First-principles data

[HSE06 hybrid DFT] BaMgMoO6Sr (space group F-43m): calculated minimum vertical band gap = 3.602 eV
[ωB97X] I4MgRb2 (space group I4/mmm): calculated minimum vertical band gap = 8.325 eV
[DD-r²SCANH] In2O3 (space group R3m): calculated minimum vertical band gap = 3.233 eV; vs measured: In2O3 (cubic bixbyite, Ia-3): band gap 2.9 eV
[HSE06 hybrid DFT] chalcopyrite AlCuS2, -1.5% biaxial strain in the (110) plane: calculated minimum vertical band gap = 3.091 eV, strain energy = 4.044 meV per atom, average in-plane stress (σ_xx + σ_yy)/2 (tensile > 0) = -2.325 GPa; vs measured: unstrained AlCuS2 (chalcopyrite, I-42d): band gap 3.35 eV
[HSEsol+SOC] Cd3Se7Zn4 (space group R3m): calculated minimum vertical band gap = 1.516 eV
[HSEsol] BaHgNaSb (space group F-43m), on the lattice of NaCaHgSb: calculated minimum vertical band gap = 1.076 eV
[HSE06 hybrid DFT] Mg2O3Zn (space group Cmcm): calculated minimum vertical band gap = 5.227 eV
[HSE06+D3(BJ)] InSnTe3 (space group P-31m): calculated minimum vertical band gap = 0.880 eV, VRH shear modulus G = 14.36 GPa, polycrystalline Young's modulus (Hill) = 37.62 GPa, c11 = 78.14 GPa, c12 = 28.09 GPa, c13 = 15.71 GPa